Computed values

[rev-vdW-DF2] trigonal Cd3H4O5 (#164) (remark: doubtful): directionally averaged hole effective mass (harmonic mean) = 0.975 m0
[PET-OMat-S (machine-learned potential)] trigonal RhNi2Ag (#156): c44 = 42.84 GPa, Poisson's ratio (Hill) = 0.340, longitudinal wave speed c_L in a polycrystal = 4.895 km/s, isotropic aggregate V_S = 2.411 km/s, Debye temperature (elastic) = 338.5 K
[r2SCAN] tetragonal Ba2PbSnO6 (#123): a-axis length = 5.963 Å, c lattice constant = 4.215 Å, density ρ = 7.718 g/cm^3, average distance from each atom to its closest neighbor = 2.256 Å
[PBE+D3(BJ)] rhombohedral In2TeSe (#160): a-axis length = 4.174 Å, c lattice constant = 25.36 Å, density ρ = 5.679 g/cm^3, average distance from each atom to its closest neighbor = 2.747 Å
[MS2] cubic Mg2Ge: shear modulus (VRH average) = 45.93 GPa, isotropic Young's modulus in the Voigt–Reuss–Hill (VRH) scheme = 107.8 GPa, c11 = 117.0 GPa, c12 = 24.10 GPa, c44 = 45.59 GPa; vs observed: shear modulus 46.9 GPa (single crystal, isotropic average of measured single-crystal elastic constants), C11 118 GPa (single crystal, 298 K, adiabatic), C12 23 GPa, C44 46.5 GPa
[PBEsol] tetragonal CsReS4 (#141): atomic volume = 32.6 Å3/atom
[PET-MAD-S 1.6 (machine-learned potential)] trigonal MgZnO2 (#156): atomic volume = 11.8 Å3/atom
[PBE] orthorhombic Sc2Pt3Si2 (#55), +2.25% isotropic strain within the (010) plane: atomic volume = 16.8 Å3/atom; vs observed: unstrained Sc2Pt3Si2 (Pbam): volume 15.87 Å³/atom (298 K, diffraction)
[PBE] Ga2AlN2As (P3m1): K_0 = 101 GPa
[PBE+D3(BJ)] hexagonal WPBr (#187), in the unit cell of WPCl: average distance from each atom to its closest neighbor = 2.549 Å, average of the 3 shortest interatomic distances from the Br site = 2.634 Å
[PBE] cubic Zn3O4 (#227): density of states within about 0.4 eV of the Fermi energy = 0.816 states/eV per atom
[LDA] hexagonal VNbC2 (#187): density of states within about 0.2 eV of the Fermi energy = 0.490 states/eV per atom, Fermi velocity averaged over the Fermi surface = 4.330 10⁵ m/s
[PBEsol] trigonal YAl5N6 (#164), external pressure of 12 GPa: atomic volume = 8.8 Å3/atom
[r2SCAN] monoclinic TiTaAl2 (#12), +0.75% [010] uniaxial strain: a-axis length = 11.86 Å, cell parameter along the b axis = 4.025 Å, c lattice constant = 9.087 Å, density ρ = 7.215 g/cm^3, average distance from each atom to its closest neighbor = 2.813 Å, shortest Ta–neighbor distance in the first coordination shell = 2.812 Å
[optB88-vdW] rhombohedral CrMoN2 (#166) (remark: not the ground state): density of states within about 0.2 eV of the Fermi energy = 0.554 states/eV per atom, Fermi velocity averaged over the Fermi surface = 3.919 10⁵ m/s, DOS spin polarization near E_F = 36.95 %, largest single-site spin moment (m_max) = 2.567 μ_B
[PBE] PbBiO2Cl (Cmcm), -2% biaxial strain in the (100) plane: calculated E_g (direct) = 1.984 eV; vs observed: PbBiO2Cl (Cmcm): optical gap 2.45 eV (at an unstated temperature, by diffuse reflectance, on a powder)
[LDA] cubic BaZrO3, input structure: Amm2 (No. 38) (remark: doubtful: it includes the strain energy of another functional's geometry): ΔH_f = -3.82 eV atom⁻¹; vs observed: formation enthalpy -1779.5 kJ/mol (298 K)
[r2SCAN] TaVN2 (P-6), at 3 GPa: density of states within about 0.4 eV of the Fermi energy = 0.221 states/eV per atom
[AM05] rhombohedral GaScO3 (#161): CBM effective mass = 0.48 m0
[r2SCAN] monoclinic Ga2YBN4 (#6): calculated E_g (direct) = 2.154 eV
[PBE] trigonal MgNiO2 (#164) (remark: doubtful): calculated E_g = 0.00 eV
[PET-OMat-S (machine-learned potential)] trigonal MoRu2Ir2Al4 (#156): ΔH_f = -0.17 eV atom⁻¹
[PBEsol] Al4SnO8 (C2/m): CBM effective mass = 0.40 m0
[PBE] tetragonal CdBe2Ge2 (#129): ΔH_f = 0.27 eV atom⁻¹